Simulation summary

compound & symmetry & case & experiment & functional & volume per atom [Å³ per atom] \\
\hline
Ga4Al3N2As5 & Imm2, No. 44 & - & - & r2SCAN meta-GGA & 19 \\
Re3Fe3Ga2 & Pmmm, No. 47 & - & - & DFT (PBEsol) & 13 \\
CuGeSbSe & R3m, No. 160 & - & - & DFT (PBEsol) & 24 \\
MoO2 & R3m & - & MoO2 (P21/c): volume = 10.96 Å³/atom (diffraction) & rev-vdW-DF2 & 11 \\
FeCo8 & I4/mmm, No. 139 & ε_[100] = +1%, uniaxial & - & PET-OMat-S (machine-learned potential) & 11 \\
V2SnO6 & P-31m & spins alternating (0001) planes & - & DFT (PBEsol) & 10 \\
GeSb4S7 & P-3m1, No. 164 & - & - & rev-vdW-DF2 & 24 \\
HfNb2Si2C5 & R3m, No. 160 & biaxial ε∥ = -3%, (0001) plane & - & DFT (PBEsol) & 12 \\
C49 ZrSi2 & - & - & volume = 16.79 Å³/atom (diffraction) & MACE-MPA-0 (machine-learned potential) & 17 \\
Hf3VCo4 & P4/mmm & +2% biaxial strain in the (001) plane & - & SevenNet-l3i5 (machine-learned potential) & 15 \\
HfSiGe2O8 & C2/m & - & - & MACE-MPA-0 (machine-learned potential) & 10 \\
Ni8AuInSn2 & P3m1, No. 156 & at 4 gigapascals & - & SevenNet-l3i5 (machine-learned potential) & 14 \\